DFT results

HfPtCl$_6$ [P312, trigonal], at 3 GPa by r²SCAN => density of states within about 0.2 eV of the Fermi level 0.821 states/eV per atom
WMoS2Se2 [P3m1] by GW (G0W0@PBEsol) => theoretical band gap 1.14 eV; vs expt.: WMoS2Se2 (alloy, P63/mmc): optical gap 1.74 eV (nanostructure, UV-Vis absorbance)
ordered InAs$_{0.5}$P$_{0.5}$ [P$\bar{4}$m2, tetragonal] by r²SCAN (remark: without LO-TO splitting) => top optical phonon 298 cm-1
SiO2 [P6222], +2% biaxial strain in the (11-20) plane by r2SCAN+D4 => volume 13.9 Å³/atom; vs expt.: unstrained SiO2 (P6222): volume 13.23 Å³/atom (diffraction)
Ca$_2$TiSnO$_6$ [Fm$\bar{3}$m, cubic], keeping the Sr$_2$TiSnO$_6$ lattice by PBE0 => theoretical band gap 5.51 eV
Na$_2$BiSbO$_6$ [R3, rhombohedral], (0001) biaxial strain, ε = +1% by r²SCAN (remark: doubtful) => hole mass (harmonic mean over directions) 5.523 m_e
Pb$_2$ZrSnO$_6$ [P4/mmm, tetragonal] by GGA-PBE (remark: doubtful) => hole mass (harmonic mean over directions) 0.482 m_e
Pb$_2$HfZrO$_6$ [I4mm, tetragonal], (110) biaxial strain, ε = +2% by r²SCAN => volume 14.8 Å³/atom